trigonal Cs$_{3}$Pd$_{6}$In$_{2}$Sn$_{4}$ (P$\bar{3}$m1) was studied in r²SCAN+rVV10, where its mass per unit volume equals 5.73 g/cm³, its E$_{hull}$ (compound itself excluded from the hull) equals 129 meV per atom, its cohesive energy per atom equals 3.60 eV/atom and its N(E$_{F}$) equals 0.51 per eV per atom. Within DFT (r2SCAN), monoclinic Cs$_{20}$Li$_{2}$Cu$_{8}$TiNb$_{8}$MoTe$_{40}$ (C2) is found to have a modulus of elasticity in shear of 5 GPa and a Young's modulus E of 14 GPa. The (010) surface of Cs2MgBeAs2 (Ibam) was studied in band alignment in G0W0 (on r²SCAN's bands), where its IP (G0W0) equals 2.03 eV and its EA (G0W0, most stable surface) equals 0.07 eV. Within DFT (r2SCAN), RhV4S8 (P-1) is found to have a mass per unit volume of 4.22 g/cm³, an E$_{hull}$ (compound itself excluded from the hull) of 18 meV per atom and a cohesive energy per atom of 4.74 eV/atom. Ba4Sb2O (Cmcm) was studied in SCAN, where its cell volume per atom equals 36.4 A^3/atom. In experiments on Ba4Sb2O (I4/mmm), the volume is 33.55 Å³/atom (diffraction). Within evGW0 from r²SCAN, tetragonal BaPbSeBrF (P4/nmm) is found to have a minimum direct band gap (evGW0) of 2.06 eV. hexagonal Zr$_{4}$Mn$_{3}$Fe$_{3}$Ni$_{2}$ (P6$_{3}$/mmc) was studied in DFT (r2SCAN), where its cell volume per atom equals 15.2 A^3/atom. Within hybrid DFT (HSE06), triclinic TlRe$_{2}$O$_{8}$ (P$\bar{1}$) is found to have a calculated band-gap energy of 3.24 eV. Within DFT (r2SCAN), NiGeTe (P213) is found to have a cell volume per atom of 18.6 A^3/atom. Within DFT (r2SCAN), trigonal Li$_{13}$GaNb$_{14}$O$_{28}$ (P$\bar{3}$) is found to have an E$_{form}$ of -2.51 eV/atom. monoclinic Zn$_{12}$PbSn$_{5}$Si$_{6}$P$_{24}$ (C2) was studied in r²SCANh, where its total magnetic moment per atom equals 0.00 μB per atom. DyIn3O6 (I2_12_12_1) was studied in hybrid DFT (HSE06) (remark: 4f levels left out), where its calculated band-gap energy equals 3.14 eV. orthorhombic Gd$_{2}$O$_{3}$ (Cmce) was studied in DFT (r2SCAN), where its highest magnetic moment on any atom equals 6.83 Bohr magnetons, its volume magnetization μ$_{0M}$ equals 0.00 T and its energy by which FM order is favored over the best competing order equals -5 meV per magnetic atom. 3R-GaSe was studied in rev-vdW-DF2, where its E$_{form}$ equals -0.56 eV/atom. Measurements on GaSe (phase not stated) find a formation enthalpy of -38 kcal/mol (298 K). The (0 0 1) face of tetragonal Ti$_{3}$BeGe$_{4}$Sb$_{2}$ (P4/nmm) was studied in DFT (r2SCAN), where its r²SCAN adsorption energy of F equals -0.38 eV. Within DFT (r2SCAN), cubic Zr$_{3}$WN$_{6}$ (Ia$\bar{3}$) is found to have a mass per unit volume of 7.21 g/cm³ and a cohesive energy per atom of 6.77 eV/atom. Within DFT (r2SCAN), Vac$_{\mathrm{Sc}}^{0}$ in cubic Sc$_{9}$Hf$_{8}$Co$_{15}$ (Fm$\bar{3}$m) (Sc-rich) is found to have a defect formation enthalpy ΔH$_{f}$ of -0.05 eV. rhombohedral CsLiSn$_{2}$ (R$\bar{3}$m) was studied in r²SCAN+rVV10, where its modulus of elasticity in shear equals 15 GPa and its Young's modulus E equals 37 GPa. triclinic GdAg$_{7}$Mn$_{7}$InF$_{48}$ (P1) was studied in r²SCAN+U, where its E$_{form}$ equals -2.26 eV/atom. tetragonal BeAl$_{2}$SnAs$_{4}$ (I$\bar{4}$2m) was studied in hybrid DFT (HSE06), where its calculated minimum direct band gap equals 1.82 eV. orthorhombic PbLu$_{2}$S$_{4}$ (Pnma) (no spin) was studied in r²SCAN+rVV10, where its E$_{form}$ equals -1.83 eV/atom. The (10$\bar{1}$0) face of trigonal Th$_{2}$Rh$_{12}$As$_{7}$ (P$\bar{3}$) was studied in DFT (r2SCAN), where its surface energy per unit area equals 1.35 J m⁻². cubic HgRh$_{2}$S$_{4}$ (Fd$\bar{3}$m) was studied in evGW0, where its calculated band-gap energy equals 1.37 eV. Within r²SCAN+rVV10, orthorhombic Ba$_{3}$AuI$_{5}$ (Pnma) is found to have an E$_{form}$ of -1.83 eV/atom.